{"compound": "SiSeS", "space_group": "I212121", "method": "r2SCAN", "high-frequency dielectric constant ε_∞ (r2SCAN)": 5.47}
{"compound": "CaMgPt", "space_group": "I4/mmm", "method": "PBEsol", "atomic volume [Å^3/atom]": 21.6}
{"compound": "MoO2F2", "space_group": "Fmm2", "method": "r²SCAN+rVV10", "density ρ [g/cm^3]": 4.37, "signed distance to the hull of all other phases (positive above) [meV atom⁻¹]": -32, "cohesive energy (E_coh) [eV per atom]": 5.15, "experiment": "MoO2F2 (phase not stated): density 3.494 g/cm³ (298 K)"}
{"compound": "KZnH3", "space_group": "Pm-3m", "method": "r2SCAN", "density ρ [g/cm^3]": 3.22, "signed distance to the hull of all other phases (positive above) [meV atom⁻¹]": 107, "cohesive energy (E_coh) [eV per atom]": 1.99, "D(E_F) [per eV per atom]": 0.05}
{"compound": "CaRhSb", "space_group": "Pnma", "method": "r2SCAN", "heat of formation [eV per atom]": -0.90}
{"compound": "Na3MoN3", "space_group": "Cc", "method": "r²SCAN, of the electrons alone, at long wavelengths", "index of refraction": 2.144, "birefringence Δn": 0.301}
{"compound": "CaAgSb", "space_group": "Pnma", "method": "HSE06", "calculated direct band gap [eV]": 0.84}
{"compound": "ZrBrCl", "space_group": "P-6m2", "method": "r²SCAN+rVV10", "net magnetic moment μ [μ_B/atom]": 0.00}
{"compound": "LaLuO3", "space_group": "Pnma", "method": "r2SCAN", "modulus of elasticity in shear [GPa]": 75, "Young modulus [GPa]": 193}
{"compound": "Ra2PdH4", "space_group": "P-3m1", "method": "r2SCAN", "atomic volume [Å^3/atom]": 19.8}
{"compound": "Mg2BeBr6", "space_group": "P-31m", "method": "r²SCAN+rVV10", "frequency of the lowest-lying optical mode [cm^-1]": 48, "maximum zone-center phonon frequency with LO-TO splitting [cm^-1]": 388, "total width Δω of the hyperbolic spectral ranges [cm^-1]": 249}
{"compound": "ReO3", "space_group": "Cmcm", "method": "r2SCAN", "heat of formation [eV per atom]": -1.57, "experiment": "ReO3 (cubic, Pm-3m): formation enthalpy -610.9 kJ/mol (298 K)"}
{"compound": "Ba2ZnSi3", "space_group": "P-6m2", "method": "r²SCAN+rVV10", "atomic volume [Å^3/atom]": 25.8}
{"compound": "BaPoO3", "space_group": "R-3c", "method": "HSE06", "atomic volume [Å^3/atom]": 16.9}
{"compound": "LaNi2", "space_group": "I41/amd", "method": "PBE", "atomic volume [Å^3/atom]": 19.4, "experiment": "LaNi2 (Fd-3m): volume 16.29 Å³/atom (diffraction)"}
{"compound": "CsHgCl3", "space_group": "I4/mmm", "method": "r²SCAN+rVV10", "atomic volume [Å^3/atom]": 30.1, "experiment": "CsHgCl3 (P21/c): volume 31.11 Å³/atom (diffraction)"}
{"compound": "CaTaO3(OH)", "space_group": "Pc", "method": "r2SCAN", "maximum electromechanical coupling coefficient k_t² [%]": 12.6, "d_33,max [pC/N]": 14.2, "piezoelectric coefficient e_33 along the direction of its maximum [C m⁻²]": 1.80, "largest thin-film transverse piezoelectric coefficient e31,f [C m⁻²]": 1.38, "maximum piezoelectric voltage constant g_33 [mV m/N]": 86.2, "highest thin-film figure of merit for energy harvesting (e31,f²/ε) [GPa]": 11.3}
{"compound": "CsLiBaPbO4", "space_group": "Cmc2_1", "method": "r2SCAN", "atomic volume [Å^3/atom]": 18.9}
{"compound": "NaHf2S4", "space_group": "P2/m", "method": "r2SCAN", "atomic volume [Å^3/atom]": 22.2}
{"compound": "CsCuO", "space_group": "Cmcm", "method": "HSE06", "heat of formation [eV per atom]": -0.98}
{"compound": "Cd4Te6O13Cl6", "space_group": "P-1", "method": "HSE06", "calculated band-gap energy [eV]": 4.65}
{"compound": "Li3BN2", "space_group": "P4_2/mnm", "method": "r2SCAN", "atomic volume [Å^3/atom]": 9.3, "experiment": "volume 9.45 Å³/atom (diffraction)"}
{"compound": "NaSeO2F", "space_group": "Cc", "method": "HSE06", "calculated direct band gap [eV]": 4.54}
{"compound": "NaW2O6", "space_group": "I4/mmm", "method": "r2SCAN", "net magnetic moment μ [μ_B/atom]": 0.00}
{"compound": "Tl3TaO4", "space_group": "P63", "method": "DD-r²SCANH with spin-orbit coupling", "calculated band-gap energy [eV]": 4.00}
{"compound": "K2BaPt3P3", "space_group": "P-6m2", "method": "r2SCAN", "atomic volume [Å^3/atom]": 24.0}
{"compound": "wurtzite BeS", "method": "r2SCAN", "average electron effective mass [m_e]": 0.42}
{"compound": "Ho2SbTe", "space_group": "P-6m2", "method": "PBEsol", "PBEsol orientation-averaged coefficient of linear thermal expansion α at room temperature in the full quasiharmonic approximation [10⁻⁶/K]": 10.2}
{"compound": "CaAlGe", "space_group": "P6_3mc", "method": "PBEsol", "net magnetic moment μ [μ_B/atom]": 0.00}
{"compound": "CrSe", "space_group": "Cccm", "method": "r²SCAN+rVV10", "heat of formation [eV per atom]": -0.55}
{"compound": "MoH2", "space_group": "P6_3mc", "method": "PBE", "net magnetic moment μ [μ_B/atom]": 0.00}
{"compound": "Fe3GaC", "space_group": "R-3m", "method": "r2SCAN", "atomic volume [Å^3/atom]": 11.3}